First-principles data

Compound; Symmetry; System; Method; Remark; Result; measured
CsCrS2O8; P-3; -; HSE06; -; computed band gap 5.05 eV; -
orthorhombic ZnGeN2; Pna21; -1% uniaxial strain along [001]; r2SCAN; -; "lattice constant a 5.463 Å; lattice constant b 6.449 Å; lattice constant c 5.141 Å; density 6.088 g/cm³; mean distance to the nearest neighbour 1.898 Å; shortest distance from Ge to its first shell of neighbours 1.852 Å"; ZnGeN2 (ordered orthorhombic, wurtzite-derived, Pna21): a = 6.45, b = 5.462, c = 5.193 Å (powder X-ray diffraction, on the paper's own axes)
monoclinic Al₂Ga₄SbPAs₄; Cm, monoclinic; -; HSE06; -; "computed smallest direct gap 1.384 eV; hole mass (harmonic mean over directions) 0.196 m_e"; -
orthorhombic SrBa₃Ti₄O₁₂; Amm2, orthorhombic; cell parameters taken from SrPb₃Ti₄O₁₂; r2SCAN; -; "mean distance to the nearest neighbour 2.069 Å; mean distance from the Ba site to its first shell of neighbours 2.770 Å"; -
cubic NaLaRuH₆; F4̄3m, cubic; -; SevenNet-0 (machine-learned potential); -; volume 10.8 Å³ per atom; -
orthorhombic HfMn₂Ga₄; Immm, orthorhombic; -; SevenNet-0 (machine-learned potential); -; volume 15.7 Å³ per atom; -
CAl4I6O; R3m; -; LDA; -; volume 32.1 Å³ per atom; -
cubic Cs₂NaSbBr₆; Fm3̄m, cubic; -; r2SCAN; -; volume 36.8 Å³ per atom; -
orthorhombic TaPt₆Pb; Amm2, orthorhombic; -; r2SCAN+SOC; -; density of states within about 0.4 eV of the Fermi level 0.488 states/eV per atom; -
tetragonal Fe₂WCSn; P4/mmm, tetragonal; -1% isotropic strain within the (001) plane; mBEEF; -; "density of states within about 0.2 eV of the Fermi level 0.549 states/eV per atom; spin polarisation near the Fermi level -59.38 %; largest spin moment on one atom 2.110 μB"; -
tetragonal LaCoGe; P4/nmm, tetragonal; AFM, alternating (110) planes; PBEsol; -; volume 19.8 Å³ per atom; LaCoGe (P4/nmm): volume 20.60 Å³/atom (diffraction)
monoclinic Pt₃CoCu₆Al₂; Cm, monoclinic; -; r2SCAN+rVV10; doubtful: it includes the strain energy of another functional's geometry; energy of formation -0.34 eV per atom; -